First-principles data

Crystal	Space group	System	Functional	Cell volume per atom [Å³/atom]	experiment
AlTa₂O₆	Cmmm, #65	-	r2SCAN meta-GGA	10.7	-
W₃B₂	Cmmm, #65	-	DFT (PBEsol)	11.4	-
scandium sesquiselenide	Fddd, #70	-	HSE06 hybrid DFT	24.2	-
Sb2Te2S	R-3m	-	r2SCAN+rVV10	30.0	-
NbV₂C	Cmcm, #63	-	r2SCAN meta-GGA	11.8	-
Cd₃In₂Se₆	P3m1, #156	-	r2SCAN+rVV10	27.8	-
K2SmF5	Pnma	-	r2SCAN meta-GGA	16.4	K2SmF5 (Pna21): volume = 16.78 Å³/atom (diffraction)
SnBrF	P4/nmm, #129	-	rev-vdW-DF2	21.6	-
La₂MnTiO₆	P2₁/c, #14	-	r2SCAN+U	12.8	-
NaAu₂Sb₂	C2/m, #12	-	r2SCAN+rVV10	24.4	-
Ag₅Sn₂	C2/c, #15	-	r2SCAN meta-GGA	19.4	-
Ag2Al3	Immm	-	r2SCAN meta-GGA	16.4	-
Ba2Cu5Si4	C2/m	-	r2SCAN meta-GGA	19.7	-
Cu₂SiSe₂S	Cmc2₁, #36	-	r2SCANh	19.5	-
beta-mercury(II) sulfide	F4̄3m, #216	-	r2SCAN+rVV10	25.6	volume = 25.05 Å³/atom (diffraction)
Zn₈Ti₆GeOsN₁₆	P1, #1	spin-unpolarized	r2SCANh	11.9	-
K₂SnSe₃	P2₁/c, #14	-	HSE06 hybrid DFT	36.7	-
Mn₃Co₄Sn	I4/mmm, #139	-	r2SCAN meta-GGA	12.3	-
Sr₅Al₉	R3̄m, #166	-	r2SCAN meta-GGA	25.2	volume = 25.47 Å³/atom (diffraction)
LiNi₂Sn	Fm3̄m, #225	-	r2SCAN meta-GGA	13.1	volume = 13.25 Å³/atom (diffraction)
TiBe16Si15As32	I-4	-	r2SCANh	18.9	-
Dy2Ga2Al	Immm	-	r2SCAN meta-GGA	21.6	-
Ta₃GaSi	Cmmm, #65	-	r2SCAN meta-GGA	16.0	-